Simulation summary

DFT (r2SCAN) predicts that hexagonal K2CaAu3As3 (P63/mmc) has a cell volume per atom of 26 Å^3/atom.

DFT (r2SCAN) predicts that monoclinic Ho2MgHfO6 (P21/c) has a cell volume per atom of 12 Å^3/atom.

DFT (r2SCAN) gives Mg11CdP4N4 (Cm) a cell volume per atom of 15 Å^3/atom.

DFT (r2SCAN) predicts that rhombohedral Pb5Ru8O26 (R-3m) has a cell volume per atom of 13 Å^3/atom.

DFT (r2SCAN) gives orthorhombic V2O(BO3) (Pnma) a cell volume per atom of 10 Å^3/atom.

DFT (r2SCAN) gives monoclinic Cs2Bi4O11 (C2/m) a cell volume per atom of 19 Å^3/atom.

r²SCAN+D4 predicts that rhombohedral Ga9Sb7Se9 (R3) has a cell volume per atom of 30 Å^3/atom.

r²SCAN+rVV10 predicts that tetragonal CuAlI4 (P-42c) has a cell volume per atom of 35 Å^3/atom.

r²SCAN+rVV10 predicts that CsBe8Hf8Te8 (P2/m) has a cell volume per atom of 25 Å^3/atom.

DFT (r2SCAN) gives CoGe (Pnma) (no spin) a cell volume per atom of 13 Å^3/atom.

DFT (r2SCAN) predicts that orthorhombic Hf2TiTa5Au2 (Pmma) has a cell volume per atom of 18 Å^3/atom.

r²SCAN+U predicts that cubic Mn3(AsO4)2 (P4332) has a cell volume per atom of 12 Å^3/atom. As measured, Mn3(AsO4)2 (P21/c) has a volume of 13.09 Å³/atom (296 K, diffraction).